Calculated properties

MnBr2 in C2/m, #12, pressurized to 1.5 GPa | DFT-LDA | atomic volume 23.3 Å^3/atom
ScCoH2 in Pmmm, #47 | PET-OMat-S (machine-learned potential) | lowest q = 0 optical phonon frequency ν_opt (minus sign if imaginary) -43.76 cm^-1
W2MoN3 in R32, #155, 58% unlike-species pairs, R32 ordering | MACE-MPA-0 (machine-learned potential) | polycrystalline shear modulus in the Voigt-Reuss-Hill approximation 215.5 GPa | modulus of elasticity (Hill average) 559.1 GPa | C11 726.7 GPa | C12 357.8 GPa | C13 252.4 GPa | C33 975.0 GPa
rutile GeO2 in P42/mnm, -3% biaxial strain in the (001) plane, other dimensions held | RPBE | conduction-band effective mass 0.21 mₑ
AlB2-type MoB2, -3% (0001) biaxial strain, out-of-plane dimension fixed | BLYP (remark: without LO-TO splitting) | highest optical phonon frequency at Γ 910 cm^-1
Ca2TiCrO6 in P4/mmm, #123 | PW91 | magnetic moment 0.20 μ_B/atom
SrCaO2 in R-3m, #166 | HSE06+D4 | calculated Eg (direct) 5.209 eV
BiSb3Se6, ultrathin sheet | DFT (PBEsol) (remark: doubtful) | harmonic mean of the directional hole effective masses 1.366 mₑ
Fe6CoPt in P4/mmm, -2% uniaxial strain along [110] | MACE-MPA-0 (machine-learned potential) | strain energy 2.075 meV per atom | uniaxial stress σ (positive in tension) -2.752 GPa
zinc-blende AlAs | r2SCAN meta-GGA | longitudinal sound velocity vl (polycrystalline) 6.061 km/s | speed of sound (shear waves, polycrystal) 3.471 km/s | Debye temperature (elastic) 404.5 K; vs measured: longitudinal speed of sound 5.7 km/s (approximate, derived from GaAs/AlAs superlattice line frequencies with elastic model, along growth axis, Raman folded acoustic phonons), Debye temperature 417 K (sphalerite)
spinel ZnCr2S4, -0.8% equibiaxial strain in (001) | DFT (PBE) | atomic volume 17.9 Å^3/atom; vs measured: unstrained ZnCr2S4 (Fd-3m): volume 17.72 Å³/atom (diffraction)
α-GeTe in R3m, #160, -1.6% equibiaxial strain in (0001) | DFT (PBEsol) | atomic volume 25.7 Å^3/atom; vs measured: unstrained GeTe (Fm-3m): volume 27.16 Å³/atom (diffraction)
cubic CsSnBr3 in Pm-3m, #221, +1% equibiaxial strain in (110) | r2SCAN meta-GGA | harmonic mean of the directional hole effective masses 0.070 mₑ | strain energy 0.764 meV per atom | mean in-plane stress σ∥ (positive = tensile) 0.347 GPa
LuYFe4 in F-43m, #216 | DFT (PBE) | magnetic moment 1.04 μ_B/atom
VNbC2 in P-6, #174, lattice parameters set to TaNbC2 values | r²SCAN+rVV10 | calculated band gap 0.00 eV
InGaSeTe, ultrathin sheet, biaxially strained in plane by -1.2% | SCAN | calculated Eg (direct) 0.642 eV